First-principles data

crystal & symmetry & experiment & functional & remark & result \\
\hline
Hf$_6$ZrTaN$_8$ & Fmm2, #42 & - & MACE-MPA-0 (machine-learned potential) & - & G$_{VRH}$ 149.5 GPa; polycrystalline Young's modulus (Hill) 379.0 GPa; ν$_{VRH}$ 0.268; longitudinal sound velocity v$_l$ (polycrystalline) 6.009 km/s; transverse acoustic velocity v$_T$ in polycrystalline form 3.384 km/s; Debye characteristic temperature from elastic data 495.6 K \\
wurtzite indium phosphide & P6$_3$mc, #186 & InP (F-43m): shear modulus 34.3 GPa (isotropic average of measured elastic constants), Young's modulus 89 GPa & PBE & - & G$_{VRH}$ 30.94 GPa; polycrystalline Young's modulus (Hill) 79.10 GPa; elastic constant C$_{11}$ 104.5 GPa; elastic constant C$_{12}$ 42.27 GPa; elastic constant C$_{13}$ 30.57 GPa \\
rhombohedral perovskite cesium germanium triiodide & - & - & PBEsol & - & G$_{VRH}$ 8.96 GPa; polycrystalline Young's modulus (Hill) 22.63 GPa; elastic constant C$_{11}$ 32.97 GPa; elastic constant C$_{12}$ 10.42 GPa; elastic constant C$_{13}$ 9.61 GPa \\
TaSi$_4$C$_5$ & P3m1, #156 & - & PET-OMat-S (machine-learned potential) & - & G$_{VRH}$ 126.1 GPa; polycrystalline Young's modulus (Hill) 313.0 GPa; elastic constant C$_{11}$ 418.7 GPa; elastic constant C$_{12}$ 97.76 GPa; elastic constant C$_{13}$ 78.24 GPa; elastic constant C$_{33}$ 466.7 GPa \\
ordered Sc$_{0.5}$In$_{0.5}$N & R$\bar{3}$m, #166 & - & PET-OMAD-S+D3(BJ) (machine-learned potential) & - & G$_{VRH}$ 114.3 GPa; polycrystalline Young's modulus (Hill) 288.5 GPa; elastic constant C$_{11}$ 391.1 GPa; elastic constant C$_{12}$ 130.6 GPa; elastic constant C$_{13}$ 104.2 GPa; elastic constant C$_{33}$ 358.1 GPa \\
In$_3$P$_2$As & P3m1, #156 & - & PBE & doubtful & G$_{VRH}$ 26.66 GPa; polycrystalline Young's modulus (Hill) 68.36 GPa; elastic constant C$_{11}$ 93.39 GPa; elastic constant C$_{12}$ 39.10 GPa; elastic constant C$_{13}$ 26.35 GPa; elastic constant C$_{33}$ 100.0 GPa \\
ordered W$_{0.5}$Mo$_{0.5}$Te$_2$ & P$\bar{6}$m2, #187 & - & LDA & - & G$_{VRH}$ 38.68 GPa; polycrystalline Young's modulus (Hill) 90.61 GPa; elastic constant C$_{11}$ 147.0 GPa; elastic constant C$_{12}$ 30.48 GPa; elastic constant C$_{13}$ 14.27 GPa \\
L12 Ni$_3$Pt & - & - & EAM (force field) & - & G$_{VRH}$ 70.13 GPa; polycrystalline Young's modulus (Hill) 189.4 GPa; elastic constant C$_{11}$ 263.0 GPa; elastic constant C$_{12}$ 185.1 GPa; elastic constant C$_{44}$ 103.9 GPa; ν$_{VRH}$ 0.350 \\
YSc$_4$GaN$_6$ & C2, #5 & - & SevenNet-l3i5 (machine-learned potential) & - & G$_{VRH}$ 113.9 GPa; polycrystalline Young's modulus (Hill) 285.8 GPa \\
barium aluminum tantalate (Ba$_2$AlTaO$_6$) & P4/mmm, #123 & - & PBE & - & G$_{VRH}$ 103.8 GPa; polycrystalline Young's modulus (Hill) 254.2 GPa; elastic constant C$_{11}$ 305.3 GPa; elastic constant C$_{12}$ 100.4 GPa; elastic constant C$_{13}$ 99.55 GPa \\
Ti$_3$MoCo$_2$ & Fmm2, #42 & - & SevenNet-0 (machine-learned potential) & - & G$_{VRH}$ 26.97 GPa; polycrystalline Young's modulus (Hill) 76.68 GPa \\
wurtzite indium arsenide & P6$_3$mc, #186 & InAs (F-43m): Young's modulus 74 GPa; InAs (zincblende, F-43m): shear modulus 31.4 GPa (isotropic polycrystal average) & r²SCAN & - & G$_{VRH}$ 28.32 GPa; polycrystalline Young's modulus (Hill) 72.93 GPa; elastic constant C$_{11}$ 98.84 GPa; elastic constant C$_{12}$ 41.95 GPa; elastic constant C$_{13}$ 29.63 GPa; elastic constant C$_{33}$ 115.1 GPa \\